FePSe₃ in R3̄, -3.6% isotropic strain within the (0001) plane
functional: PBE+D3(BJ)
remark: doubtful
a: 5.938 Å
c-axis length: 18.20 Å
D_calc: 5.803 g/cm³
average nearest-neighbor distance ⟨dNN⟩: 2.267 Å
shortest P–neighbor distance in the first coordination shell: 2.164 Å
longest P bond length in the first coordination shell: 2.268 Å

AlIn₅P₆ in P3m1
functional: RPBE+D3
electron effective mass m*: 0.07 mₑ

Si₂CGe in R3m
functional: PET-OMAD-S (machine-learned potential)
formation energy: 0.29 eV/atom

Fe₄ScY in F4̄3m, -0.5% isotropic strain within the (001) plane
functional: PBEsol
calculated Eg: 0.00 eV

Ga₄In₂Se₃S₃, free-standing 2D crystal, +1.5% uniaxial strain along the shortest lattice vector
functional: PBEsol
a: 3.794 Å
unit-cell parameter b: 19.38 Å
average nearest-neighbor distance ⟨dNN⟩: 2.406 Å
thickness between the outermost atoms: 4.940 Å
longest Ga bond length in the first coordination shell: 2.602 Å
resulting in-plane strain in the transverse direction: -0.381 %

MoVSSe3 in P3m1
functional: PBE+D3(BJ)
density of states within about 0.2 eV of the Fermi energy: 0.325 states/eV per atom
spin polarization P close to the Fermi level: -43.60 %
maximum site-projected spin moment: 0.746 μ_B

SrO in P6₃/mmc, hexagonal wurtzite as starting point
functional: PBE+D3
average volume per atom: 20.5 Å³/atom
experimental value: SrO (Fm-3m): volume = 14.99 Å³/atom (diffraction)

AlIrFe₂ in P4/mmm, keeping the Fe₂CoAl lattice
functional: revPBE
density of states within about 0.2 eV of the Fermi energy: 0.916 states/eV per atom
mean magnitude of the group velocity on the Fermi surface: 2.734 10⁵ m/s

Ru₆MoW in P6̄m2, -2% isotropic strain within the (0001) plane
functional: PBEsol
average volume per atom: 13.5 Å³/atom

TaMo2ReS8 in Imm2
functional: PET-OMAD-S (machine-learned potential)
remark: doubtful: it includes the strain energy of another functional's geometry
formation energy: -0.95 eV/atom

NaGe₃P₃ in Pmc2₁, -2% isotropic strain within the (001) plane
functional: PBE
a: 3.597 Å
unit-cell parameter b: 8.331 Å
c-axis length: 10.72 Å
D_calc: 3.452 g/cm³
average nearest-neighbor distance ⟨dNN⟩: 2.450 Å
shortest P–neighbor distance in the first coordination shell: 2.349 Å
experimental value: NaGe3P3 (Pmc21): a = 3.628, b = 8.407, c = 10.332 Å (93 K, diffraction, on the paper's own axes)

TaPI in P6̄m2
functional: PBE+D3(BJ)
average volume per atom: 21.9 Å³/atom